Simulation summary

Within DFT-r2SCAN, Ge3Si7 (No. 44) (+0.5% uniaxial strain along [010]) (remark: without LO-TO splitting) is found to have a top zone-centre optical mode of 501 cm⁻¹. In the lab, Ge3Si7 (alloy, Fd-3m) shows a highest zone-centre phonon of 499 cm⁻¹ (film, Raman).
Within vdW-DF3-opt2, ScIr2NiB (No. 123) is found to have a cell volume per atom of 13.2 Å³ per atom.
CoSi2 (cobalt disilicide) (No. 140) (at 3 GPa) was studied in optB88-vdW, where its electronic DOS in a window of about ±0.2 eV centered on the Fermi energy equals 0.345 states/eV per atom.
Cs2Al2As2S (C2/m) (at 2 GPa) was studied in DFT-HSE06, where its a-axis lattice constant equals 13.10 Å, its unit-cell parameter b equals 4.021 Å, its c-axis lattice parameter equals 8.672 Å, its theoretical density equals 4.263 g/cm3, its mean NN distance equals 2.639 Å and its minimum distance from As to its nearest neighbors equals 2.480 Å.
Within DFT (LDA), Ca2PbBr6 (No. 12) (-1.2% biaxial strain in the (001) plane) is found to have a calculated direct band gap of 3.316 eV.
Mo2Ru (No. 123) was studied in DFT (LDA), where its calculated band gap equals 0.00 eV.
Within DFT-PBEsol, KLaO2 (No. 166) is found to have a minimum optical phonon frequency ω_min at the Γ point (imaginary modes negative) of 88.81 cm⁻¹, a lattice thermal conductivity (κ_xx + κ_yy + κ_zz)/3 at 300 K of 4.794 W m⁻¹ K⁻¹, a lattice contribution to the thermal conductivity normal to the c axis at 300 K of 5.986 W m⁻¹ K⁻¹, a κ_ph ∥ c at 300 K of 2.410 W m⁻¹ K⁻¹ and an average lattice thermal conductivity of the isotopically pure crystal at 300 K of 4.810 W m⁻¹ K⁻¹.
Within MS-PBEl, YScIn2N4 (No. 123) (+3.6% biaxial strain in the (001) plane) is found to have an energy relative to the unstrained structure of 27.00 meV/atom and a ⟨σ_∥⟩ (tension positive) of 9.159 GPa.
HfTiSe2Te2 (No. 156) (-1% biaxial strain in the (0001) plane) was studied in rVV10, where its cell volume per atom equals 26.7 Å³ per atom.
Within PET-OMat-S (machine-learned potential), Ta4CuNiAl4 (Amm2) is found to have a cell volume per atom of 15.5 Å³ per atom.
chalcopyrite MgSnAs2 (No. 122) was studied in DFT-PBEsol, where its Voigt–Reuss–Hill shear modulus equals 21.47 GPa, its Hill Young's modulus E_H equals 56.53 GPa, its C11 equals 69.70 GPa, its C12 equals 41.63 GPa and its C13 equals 42.63 GPa.
Within evGW0@r2SCAN, Sb2SSeTe (No. 11) is found to have a calculated direct band gap of 0.539 eV.
Within DFT-HSE06, NaInTiF6 (P312) is found to have a calculated band gap of 4.14 eV.
ZrCdAg2 (I-4m2) was studied in DFT-HSE06, where its electronic DOS in a window of about ±0.2 eV centered on the Fermi energy equals 0.324 states/eV per atom and its average Fermi velocity equals 5.973 10⁵ m/s.
AuInTe2 (No. 1) was studied in DFT-HSE06, where its minimum optical phonon frequency ω_min at the Γ point (imaginary modes negative) equals 26.18 cm⁻¹.
Within DFT-r2SCAN, tetragonal silver indium sulfide (-4.5% biaxial strain in the (001) plane, other dimensions held) is found to have a calculated direct band gap of 0.956 eV. In experiments on unstrained AgInS2 (chalcopyrite, I-42d), the band gap is 1.9 eV.